Computed values

DFT-PBEsol predicts that AgAl (Pmmn) (-1.2% biaxial strain in the (010) plane) has a total DOS at the Fermi energy of 0.234 states/eV per atom.
DFT (LDA) predicts that Sr₂HfMnO₆ (I4/m) (remark: doubtful: it includes the strain energy of another functional's geometry) has an E_f of -3.2 eV/atom.
PBE+D3(BJ) predicts that RbLiF₂ (C2/c) (+2.4% strain along the [100] axis, no transverse cell relaxation) has a calculated min. direct gap of 6.403 eV.
DFT-r2SCAN gives PtNiCu₂Al₄ (Pmmm) (+2% (001) biaxial strain) a calculated band gap of 0.0 eV.
PET-MAD-S 1.6 (machine-learned potential) predicts that HfTi₂NbN₄ (P2/m) has a polycrystalline shear modulus in the Voigt-Reuss-Hill approximation of 130.2 GPa, a Hill-averaged Young's modulus of 331.9 GPa, a νH of 0.275, a polycrystalline P-wave velocity of 7.029 km s⁻¹, a transverse sound velocity vt of the polycrystalline aggregate of 3.918 km s⁻¹ and a θD from elastic constants of 595.9 K.
DFT-r2SCAN predicts that Na₂MgSiO₄ (C222₁) has a hole effective mass mh* harmonically averaged over directions of 3.208 m_0.
DFT-PBEsol gives BaSr₂Sn₃O₉ (P4/mmm) (+1.5% (001) biaxial strain) a CBM effective mass of 0.17 m_0.
DFT-PBE gives cinnabar-type cadmium(II) telluride (-1.5% (0001) biaxial strain) a lattice parameter a of 4.530 Å, a unit cell dimension c of 10.61 Å, a crystal density of 6.338 g cm⁻³, a mean nearest-neighbor separation of 2.870 Å, a d_min(Te–first shell) of 2.870 Å and a longest Te–neighbour distance in the first coordination sphere of 2.879 Å. Experimentally, unstrained CdTe (zincblende, F-43m) has a density of 5.87 g/cm³.
DFT (LDA) predicts that Pb₂ZrSnO₆ (R3m) (+1.6% (0001) biaxial strain) has a CBM effective mass of 0.35 m_0.
HSE06@PBE gives α-aluminum orthoarsenate a calculated band gap of 5.7 eV.
EAM (force field) gives Cu2Co3Ni3 (R-3m) (at 20 GPa) a volume of 10 Å^3/atom.
PET-OMat-S (machine-learned potential) predicts that HfMoO5 (C2/m) has a volume of 15 Å^3/atom.
MACE-MPA-0 (machine-learned potential) predicts that PbSiO₄ (Pmn2₁) has a volume of 11 Å^3/atom.
DFT-r2SCAN predicts that HfSi₂ (hafnium disilicide) (P6/mmm) has a volume of 16 Å^3/atom. As measured, HfSi2 (Cmcm) has a volume of 16.23 Å³/atom (diffraction).
vdW-DF-C09 gives Bi2RuScO6 (P4/mmm) (at 8 GPa) a net magnetic moment μ of 0.1 Bohr magnetons per atom.
LAK gives BeNi (Pm-3m) (+1.6% biaxial strain in the (001) plane) a volume of 9 Å^3/atom.